DFT results

At the r²SCAN+U level, Ti2TaO6 (space group P42nm) shows a ΔE_f of -3.26 eV/atom.
According to DFT (r2SCAN), NaLi3U2S6 (space group C2/m) has a ΔE_f of -1.66 eV/atom.
At the r²SCAN0 level, Magnéli phase V₅O₉ shows a ΔE_f of -2.93 eV/atom. Experimentally, it has a formation enthalpy of -3380.4 kJ/mol (298 K).
According to r²SCAN+U, CaMn₅O₇ (space group P2₁/m, No. 11) has a ΔE_f of -2.20 eV/atom.
According to r²SCAN+rVV10, CsSrNpBr6 (space group Cc) has a ΔE_f of -2.09 eV/atom.
According to revTPSS, marcasite-type OsSb₂ has a ΔE_f of -0.02 eV/atom. In the lab, it shows a formation enthalpy of -22.2 kJ/mol (powder, high-temperature direct synthesis calorimetry).
According to SCAN, antifluorite Mg2Sn (space group Fm-3m) has a ΔE_f of -0.24 eV/atom. In the lab, it shows a formation enthalpy of -80.5 kJ/mol, or -0.278 eV/atom (CaF2 type (C1), 298 K).
At the DFT (r2SCAN) level, SmOs₂ (space group P6₃/mmc, No. 194) shows a ΔE_f of -0.22 eV/atom.
According to MS2, half-Heusler TiNiSn has a ΔE_f of -0.57 eV/atom.
According to DFT (r2SCAN), SrPtIO₆ (space group P312, No. 149) has a ΔE_f of -1.08 eV/atom.
According to revTPSS, zinc-blende BSb has a ΔE_f of 0.37 eV/atom.
At the PBE0 level, C15 LaPt₂ (space group Fd3̄m, No. 227) shows a ΔE_f of -1.22 eV/atom.
According to r²SCAN+rVV10, La₃PN (space group P2₁/m, No. 11) has a ΔE_f of -1.28 eV/atom.
At the r²SCAN+rVV10 level, K₆I₂Br₃ (space group C2/m, No. 12) shows a ΔE_f of -1.65 eV/atom.
At the r²SCAN+rVV10 level, Rb₆OBr₃ (space group R3̄c, No. 167) shows a ΔE_f of -1.53 eV/atom.
At the r²SCAN0 level, ErPt₂ Laves phase shows a ΔE_f of -1.29 eV/atom. When ErPt2 (Fd-3m) is measured, the formation enthalpy is -323.3 kJ/mol (powder, direct synthesis calorimetry).